crystal, symmetry, case, theory, remark, result, measured
chalcopyrite MgSiN2, I-42d, "-2.25% uniaxial strain along [110], other dimensions held", PET-MAD-S 1.6 (machine-learned potential), -, strain energy E_s 5.152 meV per atom; uniaxial stress σ (positive in tension) -7.128 GPa, -
Fe3PtNi4, P4/mmm, -, GGA-PBEsol, -, V/N 11.4 Å3/atom, -
Ga3AlAs4, Pm, -1% biaxial strain in the (001) plane, GGA-PBEsol, -, longest Ga bond length in the first coordination shell 2.471 Å; strain component in the direction normal to (001) 0.451 %, -
Sr3Ti2SnO9, P4/mmm, "+2.4% uniaxial strain along [100], other dimensions held", GGA-PBE, -, m_e* 0.67 m_0, -
alumina, R3m, -0.75% biaxial strain in the (0001) plane, rigid-ion Morse (force field), -, V/N 8.7 Å3/atom, unstrained Al2O3 (R-3c): volume 8.50 Å³/atom (diffraction)
Hg2Nb2O7, Fd-3m, "+1% biaxial strain in the (001) plane, other dimensions held", GGA-PBE, doubtful: it includes the strain energy of another functional's geometry, strain energy E_s -7.489 meV per atom, -
rock salt magnesium oxide, -, +1.6% biaxial strain in the (001) plane, GLLB-SC, -, m_e* 0.41 m_0, -
SiGe, P-3m1, -, revPBE, -, frequency of the lowest Γ-point optical mode (negative values denote imaginary frequencies) 48.63 cm^-1, -
AlB3N4, P-4m2, +3% biaxial strain in the (110) plane, r²SCAN, -, V/N 7.2 Å3/atom, -
ScRuGe, P-62m, -3.6% biaxial strain in the (0001) plane, LDA, -, V/N 15.1 Å3/atom, -
MoCoAl10, R-3, +0.8% biaxial strain in the (0001) plane, GGA-PBEsol, -, strain component in the direction normal to (0001) -0.516 %, -
TiNbC2, R-3m, -, GGA-PBEsol, -, lattice parameter a 3.096 Å; unit-cell edge length c 15.13 Å; D_calc 6.538 g/cm³; average nearest-neighbor distance ⟨d_NN⟩ 2.179 Å, -
Rb2O6BrCl, Cm, -, SevenNet-l3i5 (machine-learned potential), -, formation energy -0.70 eV atom⁻¹, -
ZnSnO2, P4/nmm, -, SevenNet-0 (machine-learned potential), doubtful: it includes the strain energy of another functional's geometry, formation energy -1.20 eV atom⁻¹, -
Sn2FeNbO6, P4/mmm, -, WC, -, calculated E_g 0.00 eV, -
Cs2TaNbO6, Pmm2, -2.4% biaxial strain in the (001) plane, r²SCAN, -, V/N 17.8 Å3/atom, -
VMoC2, R-3m, -, SCAN, doubtful: it includes the strain energy of another functional's geometry, formation energy -0.19 eV atom⁻¹, -
SiSn, P3m1, -, LDA, -, directional harmonic mean hole mass ⟨1/m_h*⟩⁻¹ 0.141 m_0, -
HfZrSn2O8, C2/m, -, MACE-MPA-0 (machine-learned potential), -, B_0 185 GPa, -
HfTiS4, -, freestanding sheet, optB86b-vdW, -, electron affinity 5.78 eV, -
pyrargyrite silver thioantimonite, -, -, r²SCAN, -, frequency of the lowest Γ-point optical mode (negative values denote imaginary frequencies) 15.24 cm^-1; direction-averaged optical dielectric constant 7.943; n_∞ (orientational average) 2.818, "refractive index 3.1 (pyrargyrite, at 589 nm)"
Ti4V3N7, C2/m, +1% uniaxial strain along [100], r²SCAN, -, longest N bond length in the first coordination shell 2.189 Å; mean ε_trans -0.271 %, -
HfTiGe2, Pmma, +0.75% biaxial strain in the (001) plane, LDA, -, mean density of states in a window of roughly ±0.2 eV centred on E_F 0.458 states/eV per atom; strain energy E_s 1.673 meV per atom; avg. in-plane stress (+ = tension) 1.922 GPa, -
aluminum nitride, F-43m, +1.5% biaxial strain in the (111) plane, PET-MAD-S 1.6 (machine-learned potential), -, strain energy E_s 6.866 meV per atom; avg. in-plane stress (+ = tension) 6.915 GPa, -